Computed values

Nb<sub>6</sub>MoRu [Cmmm] was studied in r2SCAN meta-GGA, where its crystal density equals 9.184 g/cm3 and its mean nearest-neighbour distance equals 2.791 Å.
AlNbO<sub>4</sub> [Cmcm] was studied in r2SCAN meta-GGA, where its crystal density equals 4.335 g/cm3, its mean nearest-neighbour distance equals 1.850 Å, its a-axis length equals 5.640 Å, its b lattice parameter equals 8.564 Å, its c-axis lattice parameter equals 5.833 Å and its mean distance between the niobium site and the 4 closest atoms equals 1.859 Å.
Within DFT (PBEsol), cubic ZrO<sub>2</sub> is found to have a crystal density of 6.302 g/cm3, a mean nearest-neighbour distance of 2.193 Å, an a-axis length of 5.064 Å and a mean distance between the zirconium site and the 8 closest atoms of 2.193 Å. Experiment gives ZrO2 (Fm-3m) a density of 5.9 g/cm³ (cubic, stabilised with CaO) and a = 5.065 Å (cubic).
Sr<sub>2</sub>HfSe<sub>4</sub> [I4/mmm] was studied in HSE06 hybrid DFT, where its crystal density equals 5.421 g/cm3, its mean nearest-neighbour distance equals 2.708 Å, its a-axis length equals 5.112 Å, its c-axis lattice parameter equals 15.70 Å and its mean distance between the strontium site and the 9 closest atoms equals 3.452 Å.
Sr3LaTa2Fe2O12 [P1] (spins alternating (001) planes) was studied in r2SCAN meta-GGA, where its crystal density equals 6.994 g/cm3 and its mean nearest-neighbour distance equals 2.091 Å.
GeNbF<sub>6</sub> [Fm-3m] was studied in r2SCAN meta-GGA, where its crystal density equals 3.111 g/cm3, its mean nearest-neighbour distance equals 2.013 Å, its a-axis length equals 8.420 Å and its mean distance between the germanium site and the 6 closest atoms equals 2.228 Å.
CoAgInSb [Pmn2<sub>1</sub>] was studied in DFT (PBEsol), where its crystal density equals 8.913 g/cm3, its mean nearest-neighbour distance equals 2.593 Å, its a-axis length equals 3.242 Å, its b lattice parameter equals 6.880 Å, its c-axis lattice parameter equals 6.738 Å and its mean distance between the silver site and the 10 closest atoms equals 2.897 Å.
LiCoFeO<sub>3</sub> [C2] was studied in r2SCAN meta-GGA, where its crystal density equals 5.393 g/cm3, its mean nearest-neighbour distance equals 1.981 Å, its a-axis length equals 5.042 Å, its b lattice parameter equals 8.605 Å, its c-axis lattice parameter equals 5.056 Å and its β (conventional cell) equals 107.6 °.
Within r2SCAN meta-GGA, Cd<sub>4</sub>SSe<sub>2</sub>Te [P2/m] is found to have a crystal density of 6.745 g/cm3, a mean nearest-neighbour distance of 2.839 Å, an a-axis length of 7.031 Å, a b lattice parameter of 4.047 Å, a c-axis lattice parameter of 7.035 Å and a β (conventional cell) of 109.3 °.
NiAgGa<sub>4</sub> [P4/mmm] was studied in r2SCAN meta-GGA, where its crystal density equals 7.342 g/cm3, its mean nearest-neighbour distance equals 2.466 Å, its a-axis length equals 4.011 Å, its c-axis lattice parameter equals 6.263 Å and its mean distance between the gallium site and the 9 closest atoms equals 2.696 Å.
hexagonal NiSe was studied in DFT (PBEsol), where its crystal density equals 7.750 g/cm3, its mean nearest-neighbour distance equals 2.465 Å, its a-axis length equals 3.651 Å, its c-axis lattice parameter equals 5.109 Å and its mean distance between the nickel site and the 6 closest atoms equals 2.465 Å. In experiments on NiSe (P63/mmc), the density is 7.2 g/cm³ (hexagonal, 298 K) and a = 3.65, c = 5.34 Å (sederholmite, nickeline type).
TiZr<sub>3</sub>C<sub>3</sub> [R3m] was studied in r2SCAN meta-GGA, where its crystal density equals 5.949 g/cm3, its mean nearest-neighbour distance equals 2.233 Å, its a-axis length equals 3.290 Å, its c-axis lattice parameter equals 31.94 Å and its mean first-shell distance ⟨R⟩ for the Zr site equals 2.347 Å.
Within HSE06 hybrid DFT, Cs2HAuCl6 [I4/mmm] is found to have a crystal density of 3.683 g/cm3, a mean nearest-neighbour distance of 2.362 Å, an a-axis length of 7.781 Å, a c-axis lattice parameter of 10.07 Å and a mean first-shell distance ⟨R⟩ for the Cl site of 2.044 Å.
Within DFT (PBEsol), ZrTaV<sub>4</sub> [I-4m2] is found to have a crystal density of 8.648 g/cm3 and a mean nearest-neighbour distance of 2.667 Å.
Sr<sub>2</sub>Co<sub>3</sub>O<sub>3</sub>S<sub>2</sub> [Pbam] was studied in DFT (PBEsol) (remark: not the ground state), where its crystal density equals 5.711 g/cm3, its mean nearest-neighbour distance equals 2.156 Å, its a-axis length equals 7.159 Å, its b lattice parameter equals 9.891 Å, its c-axis lattice parameter equals 3.811 Å and its mean first-shell distance ⟨R⟩ for the Co site equals 1.970 Å. Experimentally, Sr2Co3O3S2 (Pbam) has a = 7.503, b = 9.795, c = 3.99 Å (orthorhombic Pbam, new structure type, single crystal, 300 K, x-ray diffraction, on the paper's own axes).
Ti<sub>3</sub>S<sub>2</sub>Se<sub>2</sub>Te<sub>2</sub> [P3m1] was studied in r2SCAN+D3(BJ), where its crystal density equals 4.929 g/cm3, its mean nearest-neighbour distance equals 2.598 Å, its a-axis length equals 3.490 Å, its c-axis lattice parameter equals 19.83 Å and its mean distance between the titanium site and the 6 closest atoms equals 2.600 Å.
KU<sub>2</sub>Te<sub>6</sub> [Immm] was studied in DFT (PBEsol), where its crystal density equals 7.307 g/cm3, its mean nearest-neighbour distance equals 3.094 Å, its a-axis length equals 4.156 Å, its b lattice parameter equals 6.047 Å, its c-axis lattice parameter equals 23.16 Å and its mean distance between the tellurium site and the 4 closest atoms equals 3.075 Å.
CaAg<sub>6</sub>Ga<sub>2</sub> [P4/mmm] was studied in r2SCAN meta-GGA, where its crystal density equals 8.070 g/cm3, its mean nearest-neighbour distance equals 2.722 Å, its a-axis length equals 4.196 Å, its c-axis lattice parameter equals 9.664 Å and its mean distance between the gallium site and the 5 closest atoms equals 2.595 Å.
bcc Nb (+1.6% biaxial strain in the (110) plane) was studied in r2SCAN meta-GGA, where its crystal density equals 8.525 g/cm3, its mean nearest-neighbour distance equals 2.826 Å, its minimum distance from Nb to its nearest neighbors equals 2.826 Å, its maximum first-shell Nb–neighbour separation r<sub>max</sub> equals 2.905 Å and its strain component in the direction normal to (110) equals -2.569 %. Experimentally, unstrained Nb (cubic, Im-3m) has a density of 8.57 g/cm³ (298 K).
Li2HSbS4 [P1] was studied in HSE06 hybrid DFT, where its crystal density equals 2.535 g/cm3, its mean nearest-neighbour distance equals 2.095 Å, its a-axis length equals 5.542 Å, its b lattice parameter equals 5.588 Å, its c-axis lattice parameter equals 6.749 Å and its mean distance between the antimony site and the 4 closest atoms equals 2.348 Å.
Within DFT (PBEsol), FeAsO<sub>4</sub> [C2] is found to have a crystal density of 2.948 g/cm3, a mean nearest-neighbour distance of 1.733 Å, an a-axis length of 7.455 Å, a b lattice parameter of 7.876 Å, a c-axis lattice parameter of 5.271 Å and a β (conventional cell) of 134.9 °. Measurements on FeAsO4 (monoclinic, P21/c) find a density of 4.32 g/cm³ (single crystal, specific gravity).
Within r2SCAN meta-GGA, Ti<sub>8</sub>MoWCo<sub>6</sub> [I4/mmm] (remark: doubtful: a missing or small moment may come from starting with too little spin, or none) is found to have a crystal density of 7.714 g/cm3, a mean nearest-neighbour distance of 2.588 Å, an a-axis length of 4.297 Å, a c-axis lattice parameter of 23.70 Å and a mean distance between the cobalt site and the 14 closest atoms of 2.765 Å.
Mg<sub>6</sub>Ni<sub>8</sub>ZnCd [Cmmm] was studied in r2SCAN meta-GGA, where its crystal density equals 6.108 g/cm3, its mean nearest-neighbour distance equals 2.553 Å, its a-axis length equals 5.790 Å, its b lattice parameter equals 12.91 Å, its c-axis lattice parameter equals 5.769 Å and its mean distance between the nickel site and the 12 closest atoms equals 2.701 Å.
Within r2SCAN meta-GGA, Pb2SnZnSe4 [P4/mmm] is found to have a crystal density of 7.080 g/cm3, a mean nearest-neighbour distance of 2.785 Å, an a-axis length of 4.257 Å, a c-axis lattice parameter of 11.83 Å and a mean first-shell distance ⟨R⟩ for the Se site of 2.937 Å.